Simulation summary

NiCr2Se2S2 (C2/m) was studied in HSE, where its computed band gap equals 1.4 eV.

LiWN2H2 (P3m1) was studied in vdW-DF3-opt2, where its computed band gap equals 0.8 eV.

IO₂F (Cc) was studied in r²SCAN, of the electrons alone, at long wavelengths, where its refractive index equals 1.821 and its birefringence equals 0.237.

omeiite (OsAs₂) (Pnnm) (temperature: 300) was studied in r²SCAN, where its share of the heat-carrying phonons' scattering that is by four-phonon collisions at 300 K by the Boltzmann equation in r2SCAN equals 4 % and its free path beyond which half of the heat is carried at 300 K by the Boltzmann equation in r2SCAN equals 61.0 nm.

ZnCN2 (P42/mmc) was studied in GGA-PBEsol, where its net magnetic moment equals 0.0 μB/atom.

Tl₂PtCl₆ (Fm3̄m) was studied in derived from G₀W₀@r²SCAN (with r²SCAN's spin-orbit coupling added), where its computed mismatch between 1.7 eV and the gap by G0W0 with spin-orbit coupling equals 1.79 eV.

Li₁₁Hf₁₀O₁₂N₉ (Immm) was studied in HSE, where its computed least direct gap equals 1.16 eV, its density equals 8.43 g/cm³ and its energy above competing phases equals 38 meV/atom.

V₂O₅ (C2) was studied in a learned potential, harmonic, on a structure that the potential relaxed and DFT didn't, where its lowest optical phonon at Γ (negative if imaginary) by a learned potential equals 76 cm⁻¹, its highest phonon at Γ without the LO shift by a learned potential equals 982 cm⁻¹, its lowest phonon among the waves that double the cell (negative if imaginary) by a learned potential equals -73 cm⁻¹, its most imaginary phonon (negative, or 0 if there is none) by a learned potential equals -73 cm⁻¹ and its top of the phonon spectrum by a learned potential equals 1042 cm⁻¹. In the lab, V2O5 (layered V2O5 (PDF 41-1426), Pmmn) shows a highest zone-centre phonon of 996 cm⁻¹ (powder, operando Raman spectroscopy).

NaLiBe2F6 (P43212) was studied in r²SCAN, where its volume equals 11 Å³/atom.

PdCuBe₃Al (R3m) was studied in r²SCAN, where its formation energy equals -0.4 eV/atom.

Within HSE, AgAsS2 (Cc) is found to have a computed band gap of 1.0 eV. Experiment gives AgAsS2 (phase not stated) a band gap of 2.08 eV (295 K, indirect, polarization perpendicular to crystal axis, indirect absorption edge).

ThAsS (P4/nmm) was studied in r²SCAN, where its phonon-limited resistivity at 300 K along the best direction equals 25.36 μΩ cm, its ratio of the highest to the lowest resistivity by direction equals 6.67, its phonon-limited resistivity at 77 K by Ziman's formula in r2SCAN equals 7.57 μΩ cm, its rise of the phonon-limited resistivity with temperature at 300 K in r2SCAN equals 0.34 % per K, its Drude lifetime of the electrons at 300 K in r2SCAN equals 4.9 fs and its plasma energy in r2SCAN equals 5.30 eV.

Na₂SnSe₃ (Aea2) was studied in Pollmann-Büttner model on r²SCAN, with the ions' screening, where its binding energy of the direct exciton with the ions' screening equals 0.0645 eV and its radius of the direct exciton with the ions' screening equals 13.2 Å.

La₃LuSb₂ (P4̄m2) was studied in r²SCAN, where its density equals 7.17 g/cm³, its energy above competing phases equals 77 meV/atom, its cohesive energy equals 4.51 eV/atom and its states at Fermi level equals 0.85 per eV per atom.

HgZn2S3 (Imm2) was studied in G₀W₀@r²SCAN, where its least direct gap by G0W0 from r2SCAN equals 2.22 eV and its excess of the least direct gap over the band gap by G0W0 from r2SCAN equals 0.00 eV.

SrGaN (P4/nmm) was studied in rev-vdW-DF2, where its computed band gap equals 0.0 eV.